NiSSe (P3m1); HSE06 hybrid DFT; calculated electronic band gap 0.00 eV
Mn2S4Sn (Cmmm); HSE06 hybrid DFT; calculated electronic band gap 1.44 eV
RbRhTe2 (P-3m1); HSE06 hybrid DFT; calculated electronic band gap 0.98 eV
LiNbO3-type magnesium metagermanate; G0W0 with spin-orbit coupling; calculated electronic band gap 5.59 eV; vs measured: MgGeO3 (Pbca): optical gap = 5.68 eV (polycrystal, 295 K, diffuse reflectance)
Cu5NiZn2 (I4/mmm); r2SCAN meta-GGA; calculated electronic band gap 0.00 eV
ordered Cs0.5K0.5I (P4/mmm); HSE06 hybrid DFT; calculated electronic band gap 4.78 eV
Bi2O12Sr2Ti3Zn (Cmm2); HSE06 hybrid DFT; calculated electronic band gap 3.89 eV
silicon carbide (Cmc21); HSE06 hybrid DFT; calculated electronic band gap 3.14 eV; vs measured: SiC (6H, P63mc): band gap = 3.05 eV
Pd12O6BrCl11 (P21); r2SCAN meta-GGA; calculated electronic band gap 1.02 eV
LiInCl2 (I4/mcm); HSE06+D3; calculated electronic band gap 0.00 eV
CsMoF4 (P21/c); HSE06 hybrid DFT; calculated electronic band gap 4.04 eV
Mg2Ir3Ge5 (I-43m); HSE06 hybrid DFT; calculated electronic band gap 0.00 eV
C3NbTi2 (P-3m1); r2SCAN meta-GGA; calculated electronic band gap 0.00 eV
BiF16Na2Nb3O4Ti (P1); r2SCANh; calculated electronic band gap 5.26 eV
InS2SbSe (Pnma); HSE06 hybrid DFT; calculated electronic band gap 2.04 eV
GeHg2Se4 (I-42m); an optimally tuned hybrid with spin-orbit coupling; calculated electronic band gap 1.41 eV; vs measured: GeHg2Se4 (I-4): band gap = 1.17 eV (powder, UV-vis diffuse reflectance)
Mg2O6SbY (C2/m); r2SCAN meta-GGA; calculated electronic band gap 4.13 eV
Ca2MgTe3 (P-3m1); G0W0 with spin-orbit coupling; calculated electronic band gap 3.03 eV
KNbSe2 (P21/m); HSE06 hybrid DFT; calculated electronic band gap 0.00 eV
Ga5Al7O16 (R3m); HSE06 hybrid DFT; calculated electronic band gap 3.54 eV
CdPSb (P41); HSE06 hybrid DFT; calculated electronic band gap 0.79 eV
Mg3S2Se (Cc); HSE06 hybrid DFT; calculated electronic band gap 4.07 eV
Ni3Si2 (Cmcm); r2SCAN meta-GGA; calculated electronic band gap 0.00 eV
ordered Na0.5Li0.5VMoO6 (P-1); HSE06 hybrid DFT; calculated electronic band gap 4.34 eV